Calculated properties

* CdPbP2 (P-4m2, No. 115), at a pressure of 2 GPa: MACE-MPA-0 (machine-learned potential) atomic volume 27.0 Å^3/atom
* CuO2 (Cmcm, No. 63): r2SCAN+D3(BJ) atomic volume 9.1 Å^3/atom; vs experiment: CuO2 (Fmmm): volume = 18.93 Å³/atom (diffraction)
* Sc3Fe4IrC2 (P4/mbm, No. 127): DFT-PBE atomic volume 12.4 Å^3/atom
* CsAgF3 (I4/mcm, No. 140): DFT-PBEsol atomic volume 17.2 Å^3/atom; vs experiment: volume = 17.94 Å³/atom (diffraction)
* MgBi2TiO6 (R-3), +0.5% biaxial strain in the (0001) plane: DFT-PBEsol atomic volume 12.3 Å^3/atom
* HfZr2TiO8 (Pm): PET-MAD-S 1.6 (machine-learned potential) atomic volume 19.9 Å^3/atom
* WPCl (P-6m2, No. 187): rev-vdW-DF2 atomic volume 17.5 Å^3/atom
* AlBN2 (P-4m2, No. 115), biaxial ε∥ = -3.6%, (001) plane: DFT (r2SCAN) atomic volume 7.7 Å^3/atom
* Zn2STe (R3m): MACE-MPA-0 (machine-learned potential) atomic volume 24.7 Å^3/atom
* CrMoN2 (Pmm2, No. 25): DFT-PBE atomic volume 9.2 Å^3/atom
* ZrPbSi2O8 (Pmmm, No. 47): PET-MAD-S 1.6 (machine-learned potential) atomic volume 10.8 Å^3/atom
* wurtzite AlP (P63mc, No. 186): DFT-PBE atomic volume 20.9 Å^3/atom